| crystal | symmetry | system | measured | functional | remark | result |
|---|---|---|---|---|---|---|
| SiO2 | Ima2, orthorhombic | - | - | PBEsol | doubtful | a 9.864 angstrom; lattice constant b 8.614 angstrom |
| Sn2BiNaO6 | P4mm, tetragonal | 3 GPa | - | r2SCAN | - | a 5.712 angstrom; c-axis lattice parameter 4.055 angstrom; ρ 7.096 g cm⁻³; mean nearest-neighbor separation 2.095 angstrom; shortest Na–X distance (X in the first shell) 2.586 angstrom; longest center-to-vertex distance in the Na coordination polyhedron 2.882 angstrom |
| CuBiSbCl | R3m | at 1 GPa | - | PBE | - | a 4.069 angstrom; c-axis lattice parameter 25.45 angstrom; ρ 5.866 g cm⁻³; mean nearest-neighbor separation 2.581 angstrom |
| Ni2Rb2O3F2 | C2/m, monoclinic | - | - | PBE+U | - | a 11.67 angstrom; lattice constant b 8.478 angstrom; c-axis lattice parameter 6.712 angstrom; conventional unit cell angle β 91.80 ° |
| Co12Nd2P7 | P-6, hexagonal | - | - | PBE | - | a 9.079 angstrom; c-axis lattice parameter 3.628 angstrom |
| BiSbS2 | P3m1, trigonal | (0001) biaxial strain, ε = +3.6% | - | PBE+D3(BJ) | - | a 4.196 angstrom; c-axis lattice parameter 20.71 angstrom; ρ 6.228 g cm⁻³; mean nearest-neighbor separation 2.815 angstrom; shortest S–X distance (X in the first shell) 2.747 angstrom; longest center-to-vertex distance in the S coordination polyhedron 3.015 angstrom |
| Pd3Ni5 | I4/mmm, tetragonal | (001) biaxial strain, ε = +0.5% | - | PBE | - | a 5.325 angstrom; c-axis lattice parameter 7.209 angstrom; ρ 9.956 g cm⁻³; mean nearest-neighbor separation 2.606 angstrom; shortest Pd–X distance (X in the first shell) 2.606 angstrom; longest center-to-vertex distance in the Pd coordination polyhedron 2.662 angstrom |
| ZrNa3F8 | Cmcm, orthorhombic | - | - | PBE | - | a 7.538 angstrom; lattice constant b 14.46 angstrom; c-axis lattice parameter 7.119 angstrom; ρ 2.672 g cm⁻³; mean nearest-neighbor separation 2.088 angstrom |
| SnSi7C4Ge4 | P3m1, trigonal | (0001) biaxial strain, ε = -1.6% | - | PBEsol | - | a 3.473 angstrom; c-axis lattice parameter 23.96 angstrom; ρ 4.339 g cm⁻³; mean nearest-neighbor separation 2.062 angstrom; shortest Ge–X distance (X in the first shell) 2.274 angstrom; longest center-to-vertex distance in the Ge coordination polyhedron 2.388 angstrom |
| ZnSr2S3 | Pnma, orthorhombic | (001) biaxial strain, ε = -2.4% | ZnSr2S3 (Pnma): a = 8.458, b = 4.069, c = 16.401 Å (powder, on the paper's own axes) | PBE | - | a 8.331 angstrom; lattice constant b 3.996 angstrom; c-axis lattice parameter 16.86 angstrom; ρ 3.986 g cm⁻³; mean nearest-neighbor separation 2.556 angstrom; shortest S–X distance (X in the first shell) 2.339 angstrom |
| ordered WS1.5Te0.5 | Imm2, orthorhombic | (010) biaxial strain, ε = +0.8% | - | PBE+D3(BJ) | - | a 3.260 angstrom; lattice constant b 25.75 angstrom; c-axis lattice parameter 5.604 angstrom; ρ 8.351 g cm⁻³; mean nearest-neighbor separation 2.463 angstrom; shortest S–X distance (X in the first shell) 2.397 angstrom |
| SeS2 | C2 | C2 order with 67% unlike pairs | - | PBE+D3(BJ) | - | a 7.570 angstrom; lattice constant b 4.030 angstrom; c-axis lattice parameter 4.661 angstrom; ρ 3.343 g cm⁻³; mean nearest-neighbor separation 2.134 angstrom |
| CSi2 | C2/m, monoclinic | (100) biaxial strain, ε = -0.8% | - | PBE | - | a 11.31 angstrom; lattice constant b 3.207 angstrom; c-axis lattice parameter 4.851 angstrom; ρ 2.848 g cm⁻³; mean nearest-neighbor separation 1.813 angstrom; shortest Si–X distance (X in the first shell) 1.934 angstrom |
| NaCr2O4 | Pnma | - | a = 9.03, b = 2.917, c = 10.343 Å (5 K, time-of-flight neutron powder diffraction, on the paper's own axes) | PBE+U | - | a 8.998 angstrom; lattice constant b 2.985 angstrom; c-axis lattice parameter 10.78 angstrom |
| VTi2ZrN4 | P2/m | +2% biaxial strain in the (010) plane | - | PBEsol | - | a 5.314 angstrom; lattice constant b 2.992 angstrom; c-axis lattice parameter 5.369 angstrom; ρ 6.068 g cm⁻³; mean nearest-neighbor separation 2.128 angstrom; shortest Ti–X distance (X in the first shell) 2.089 angstrom |
| TiTa2HfSi4 | Pmmm, orthorhombic | 20 GPa | - | PBEsol | - | a 3.503 angstrom; lattice constant b 4.322 angstrom; c-axis lattice parameter 7.391 angstrom; ρ 10.40 g cm⁻³; mean nearest-neighbor separation 2.527 angstrom; shortest Ta–X distance (X in the first shell) 2.527 angstrom |